Crystal, Space group, Case, measured, Theory, Remark, Result
tetragonal In6PAs5, "P-4m2, #115", -, -, PBEsol, without LO-TO splitting, top zone-centre optical mode 300 cm^-1
orthorhombic TaTi3CN, "Imm2, #44", -, -, r²SCAN, -, volume per atom 13.2 Å^3/atom
rhombohedral SnGe3S2Se2, "R3m, #160", -1% biaxial strain parallel to (0001), -, PET-OMat-S (machine-learned potential), -, volume per atom 23.6 Å^3/atom
anatase TiO2, I41/amd, -2% biaxial strain in the (100) plane, "unstrained TiO2 (anatase, I41/amd): a = 3.784, c = 9.515 Å, density = 3.9 g/cm³ (theoretical density)", r²SCAN, -, unit cell dimension c 9.399 Å; theoretical density 3.954 g/cm^3; mean NN distance 1.914 Å; shortest Ti–X distance (X in the first shell) 1.900 Å; longest center-to-vertex distance in the Ti coordination polyhedron 2.006 Å; strain component in the direction normal to (100) 1.601 %